{"formula": "rutile FeF2", "sg": "P42/mnm", "xc": "r2SCAN+U", "volume [Å^3/atom]": 12.2, "lab value": "volume 12.17 Å³/atom (diffraction)"}
{"formula": "ZnYPO", "sg": "P6₃mc", "xc": "r2SCAN", "volume [Å^3/atom]": 16.5}
{"formula": "BeMn₂Ti", "sg": "Fm3̄m", "xc": "r2SCAN", "volume [Å^3/atom]": 12.2}
{"formula": "Co₂CsSe₂", "sg": "I4/mmm", "xc": "r2SCAN", "volume [Å^3/atom]": 23.4}
{"formula": "wurtzite MnO", "xc": "r2SCAN+U", "volume [Å^3/atom]": 13.3, "lab value": "volume 13.26 Å³/atom (diffraction)"}
{"formula": "MnAs", "sg": "P3m1", "xc": "r2SCAN", "volume [Å^3/atom]": 18.8, "lab value": "MnAs (Pnma): volume 16.73 Å³/atom (diffraction)"}
{"formula": "OsTiP", "sg": "P6̄2m", "xc": "r2SCAN", "volume [Å^3/atom]": 13.8}
{"formula": "CaRbAs", "sg": "P4/nmm", "xc": "r2SCAN", "volume [Å^3/atom]": 35.0}